Simulation summary

crystal; space group; system; measured; method; remark; volume [Å³ per atom]
rhombohedral MnAuO2; R-3m; -; -; DFT (r2SCAN); -; 12.5
ScZrTaO6; P42nm; at 10 GPa; -; DFT (r2SCAN); -; 11.7
trigonal Hf6NO; P-3; biaxial ε∥ = +1%, (0001) plane; -; DFT (r2SCAN); -; 17.5
monoclinic Sn2CuAu2Co; C2/m; -; -; DFT-PBEsol; -; 17.2
monoclinic Cd2MgTe3; Cc; +1% uniaxial strain parallel to [010]; -; DFT-PBEsol; -; 33.8
Au5AgSb; P4/mmm; -1.5% biaxial strain in the (100) plane; -; SCAN+rVV10; -; 18.9
monoclinic Hf2NbTe3SSe2; Cm; -; -; rVV10; -; 27.1
rhombohedral Mo3Cr3Si2; R-3; under 5 GPa pressure; -; OFR2; -; 12.6
tetragonal Ni9Pt2Ge; I4/mmm; I4/mmm ordering, 56% unlike pairs; -; DFT (r2SCAN); -; 11.6
monoclinic HfZnMgO4; Cm; -; -; MACE-MPA-0+D3(BJ) (machine-learned potential); -; 13.0
Ca2Al2O5; Ima2; at 4 GPa; -; SevenNet-0 (machine-learned potential); -; 11.3
trigonal Ga7InSe5S3; P3m1; biaxial ε∥ = -3%, (0001) plane; -; r2SCAN+D3(BJ); -; 22.9
SrPtBr6; R-3m; -; -; rVV10; -; 32.8
TiWAl6; C2/m; +1% uniaxial strain along [100]; -; EAM (force field); doubtful: it relaxed to a cell whose proportions differ from the given one's by over 8%; 16.9
1T-HfSe2; P-3m1; +3% uniaxial strain along [0001]; -; rev-vdW-DF2; -; 25.5
SrMgAg4Sn2; R-3m; -; -; DFT-PBEsol; -; 21.7
orthorhombic ordered K0.25Cs0.75I; Cmmm; -; -; DFT (LDA); -; 49.0
tetragonal PdPtCo6; P4/mmm; +2.4% uniaxial strain parallel to [110]; -; EAM (force field); -; 12.1
calcium metagermanate wollastonite; -; -; volume 14.31 Å³/atom (diffraction); DFT (r2SCAN); -; 14.6
monoclinic SnGeSTe; Pm; -; -; r2SCAN+rVV10; -; 26.5
monoclinic Ge5S2Se2Te; C2/m; -; -; PET-OMat-S (machine-learned potential); -; 23.0
triclinic C2H7N3Se2; P-1; -; -; HSE06+D3; -; 10.6
rhombohedral Ga5In2P7; R3m; +4.5% uniaxial strain parallel to [0001]; -; GFN1-xTB (tight binding); -; 23.8
tetragonal Ni2CeP2; I4/mmm; biaxial ε∥ = +1.6%, (100) plane; -; DFT (r2SCAN); -; 14.7